DFT results

crystal	space group	experiment	method	remark	E_f [eV per atom]
CsHTe	No. 11	-	r2SCAN	-	-0.68
Al2Ga3P3Sb2	No. 44	-	LDA	doubtful: it includes the strain energy of another functional's geometry	-0.30
AlZnMg	No. 189	-	PET-OMAD-S (machine-learned potential)	-	-0.06
Sn2HfGeO8	No. 35	-	PBEsol	-	-2.20
TaNb2W2Mo	Cmmm	-	PET-OMAD-S (machine-learned potential)	-	-0.04
YPt3P	P4mm	-	r²SCAN+SOC	-	-1.09
EuAgMgCa	No. 216	-	PBEsol	not the ground state	-0.15
TlAlP2	No. 122	-	PBEsol	-	-0.18
AgZnInSeS2	P1	-	SevenNet-0+D3(BJ) (machine-learned potential)	-	-0.54
Hg3Cd4MgTe8	No. 156	-	PET-MAD-S 1.6+D3(BJ) (machine-learned potential)	-	-0.47
Sr9PN5	No. 8	-	r2SCAN	-	-0.71
rubidium hexafluoroiridate(V)	No. 166	-	LDA	-	-2.14
PdLaCa	No. 107	-	HSE06	doubtful: it includes the strain energy of another functional's geometry	-0.55
SnZnV4C2	No. 187	-	PET-MAD-S 1.6 (machine-learned potential)	-	-0.42
GaMo2C	No. 160	-	PET-OMat-S (machine-learned potential)	-	-0.15
Pt2B	No. 194	-	r2SCAN	-	-0.20
MgCu2Al3	P4/mmm	-	HSE06	doubtful: it includes the strain energy of another functional's geometry	-0.11
AlRh3	No. 139	-	SCAN	doubtful: it includes the strain energy of another functional's geometry	-0.58
YPt5As	P4/mmm	-	revTPSS	doubtful: it includes the strain energy of another functional's geometry	-0.68
CaLiN	No. 131	CaLiN (Pnma): formation enthalpy -217 kJ/mol (powder, high-temperature oxide melt drop solution calorimetry)	LDA	doubtful: it includes the strain energy of another functional's geometry	-0.90
BaAs3	P21/c	-	PET-MAD-S 1.6 (machine-learned potential)	-	-0.74
In2Ga3As4Sb	No. 8	-	LDA	doubtful: it includes the strain energy of another functional's geometry	-0.21
CoFe2	No. 227	-	PBEsol	-	0.22
Sr2LiNa3O4	No. 8	-	PBEsol	-	-1.90